## KYF2I2 (R3m, #160)
SevenNet-l3i5+D3(BJ) (machine-learned potential) results
C44: 11.25 GPa
νH: 0.327

## Rb2K2PCl (R-3m)
PET-OMat-S (machine-learned potential) results
C44: 5.19 GPa

## TiVCSi (R3m, #160)
MACE-MPA-0 (machine-learned potential) results
C44: 65.88 GPa
νH: 0.314
polycrystalline longitudinal sound velocity: 7.519 km/s
isotropic aggregate VS: 3.918 km/s
θD from elastic constants: 563.9 K

## body-centered cubic Rb
DFT (PBEsol) results
C44: 2.02 GPa
νH: 0.358
measured: C44 = 1.7 GPa (bcc, 298 K), Poisson's ratio = 0.3 (bcc)

## HgMgSeTe (R3m, #160)
SevenNet-l3i5+D3(BJ) (machine-learned potential) results
C44: 10.36 GPa
νH: 0.372
polycrystalline longitudinal sound velocity: 3.146 km/s
isotropic aggregate VS: 1.421 km/s
θD from elastic constants: 151.8 K

## GaInAsSb (R3m)
PET-OMat-S (machine-learned potential) results
C44: 22.87 GPa

## Sm2YCdZn4 (R-3m, #166)
PET-OMat-S (machine-learned potential) results
C44: 24.11 GPa
νH: 0.312
polycrystalline longitudinal sound velocity: 3.591 km/s
isotropic aggregate VS: 1.875 km/s
θD from elastic constants: 221.5 K

## CrNbN2 (P3m1, #156)
MACE-MPA-0 (machine-learned potential) results
C44: 55.35 GPa
νH: 0.357
polycrystalline longitudinal sound velocity: 6.416 km/s
isotropic aggregate VS: 3.028 km/s
θD from elastic constants: 450.5 K

## Sr2RuSnO6 (P4/mmm, #123)
MACE-MPA-0 (machine-learned potential) results
C44: 69.06 GPa
νH: 0.294
polycrystalline longitudinal sound velocity: 6.378 km/s
isotropic aggregate VS: 3.446 km/s
θD from elastic constants: 483.4 K

## CsPbClBr2 (P4/mmm, #123)
SevenNet-l3i5 (machine-learned potential) results
C44: 4.55 GPa

## Ga3P2As (P3m1, #156), constrained to the In3P2As lattice
r2SCAN+rVV10 results
C44: 33.40 GPa
νH: -0.035
polycrystalline longitudinal sound velocity: 4.360 km/s
isotropic aggregate VS: 3.135 km/s
θD from elastic constants: 339.2 K

## W2SiC (P4/mmm, #123)
PET-OMAD-S (machine-learned potential) results
C44: 23.33 GPa
νH: 0.395
polycrystalline longitudinal sound velocity: 5.084 km/s
isotropic aggregate VS: 2.115 km/s
θD from elastic constants: 303.8 K

## In4GaSbAs4 (I-4m2, #119)
PET-OMAD-S (machine-learned potential) results
C44: 31.82 GPa

## nantokite (CuCl)
PBE+U results
C44: 18.62 GPa
νH: 0.366
polycrystalline longitudinal sound velocity: 3.778 km/s
isotropic aggregate VS: 1.735 km/s
θD from elastic constants: 213.4 K
measured: C44 = 15.7 GPa (cubic ZnS structure), Poisson's ratio = 0.396 (zincblende, Hill average from single-crystal stiffnesses, ultrasonic pulse), longitudinal speed of sound = 3.512 km/s (zincblende, Hill average from single-crystal stiffnesses, ultrasonic pulse), transverse speed of sound = 1.456 km/s (zincblende, Hill average from single-crystal stiffnesses, ultrasonic pulse), Debye temperature = 240 K (sphalerite, 300 K)

## CaMg3O8 (R-3, #148)
SevenNet-l3i5 (machine-learned potential) results
C44: 49.36 GPa
νH: 0.273
polycrystalline longitudinal sound velocity: 7.508 km/s
isotropic aggregate VS: 4.198 km/s
θD from elastic constants: 633.7 K

## Ta2MnFe (P4/mmm)
MACE-MPA-0 (machine-learned potential) results
C44: 94.15 GPa
νH: 0.319
polycrystalline longitudinal sound velocity: 5.223 km/s
isotropic aggregate VS: 2.694 km/s
θD from elastic constants: 370.3 K

## ZrCu (Pm-3m)
DFT (PBE) results
C44: 46.95 GPa

## PbB2SiO6 (R-3)
MACE-MPA-0 (machine-learned potential) results
C44: 43.84 GPa
νH: 0.301
polycrystalline longitudinal sound velocity: 6.461 km/s
isotropic aggregate VS: 3.450 km/s
θD from elastic constants: 522.1 K

## CdMg3O4 (P-4m2)
MACE-MPA-0 (machine-learned potential) results
C44: 55.25 GPa
νH: 0.334
polycrystalline longitudinal sound velocity: 6.226 km/s
isotropic aggregate VS: 3.105 km/s
θD from elastic constants: 438.2 K

## FeCo2Pd (P4/mmm)
EAM (force field) results
C44: 87.25 GPa
νH: 0.353
polycrystalline longitudinal sound velocity: 5.030 km/s
isotropic aggregate VS: 2.399 km/s
θD from elastic constants: 347.3 K

## In2GaPAs2 (P3m1)
DFT (PBE) results
C44: 26.67 GPa
νH: 0.269
hardness (Vickers, empirical estimate): 4.498 GPa
polycrystalline longitudinal sound velocity: 4.345 km/s
isotropic aggregate VS: 2.442 km/s
θD from elastic constants: 271.0 K

## cubic LaH2
PW91 results
C44: 48.76 GPa
νH: 0.266
polycrystalline longitudinal sound velocity: 4.550 km/s
isotropic aggregate VS: 2.569 km/s
θD from elastic constants: 344.3 K
measured: Debye temperature = 348 K (calorimetric, low-temperature heat capacity)

## HgBrI (P-4m2, #115)
DFT-LDA results
remark: doubtful: it relaxed to a cell whose proportions differ from the given one's by over 8%
C44: 4.75 GPa

## Co3PdSi4 (R3)
SevenNet-l3i5 (machine-learned potential) results
C44: 45.42 GPa

## InGa2P3 (P63mc)
GFN1-xTB (tight binding) results
C44: 28.81 GPa
νH: 0.289
hardness (Vickers, empirical estimate): 5.319 GPa
polycrystalline longitudinal sound velocity: 5.385 km/s
isotropic aggregate VS: 2.932 km/s
θD from elastic constants: 340.2 K

## Ga6PAs2Sb3 (P3m1)
r2SCAN meta-GGA results
C44: 35.46 GPa
νH: 0.238
hardness (Vickers, empirical estimate): 5.853 GPa
polycrystalline longitudinal sound velocity: 4.629 km/s
isotropic aggregate VS: 2.713 km/s
θD from elastic constants: 304.9 K

## Ga2InB3N6 (P3m1, #156)
PET-OMat-S (machine-learned potential) results
C44: 90.61 GPa

## HgZnSSe (P3m1, #156)
Stillinger-Weber (force field) results
C44: 25.63 GPa
νH: 0.323
polycrystalline longitudinal sound velocity: 4.077 km/s
isotropic aggregate VS: 2.083 km/s
θD from elastic constants: 240.9 K

## Sn3CGe2 (I-4m2, #119)
PET-OMat-S (machine-learned potential) results
C44: 41.29 GPa

## Cs2HfMgBr6 (P-3m1, #164)
PET-OMat-S (machine-learned potential) results
C44: 3.05 GPa
νH: 0.368
polycrystalline longitudinal sound velocity: 1.955 km/s
isotropic aggregate VS: 0.895 km/s
θD from elastic constants: 91.66 K

## In2AuSb3 (P-3m1, #164)
PET-OMat-S (machine-learned potential) results
C44: 22.50 GPa
νH: 0.391
polycrystalline longitudinal sound velocity: 2.739 km/s
isotropic aggregate VS: 1.159 km/s
θD from elastic constants: 129.4 K

## NbTe4 (P4/mcc, #124)
DFT (PBE) results
C44: 12.53 GPa
νH: 0.245
polycrystalline longitudinal sound velocity: 3.025 km/s
isotropic aggregate VS: 1.758 km/s
θD from elastic constants: 186.1 K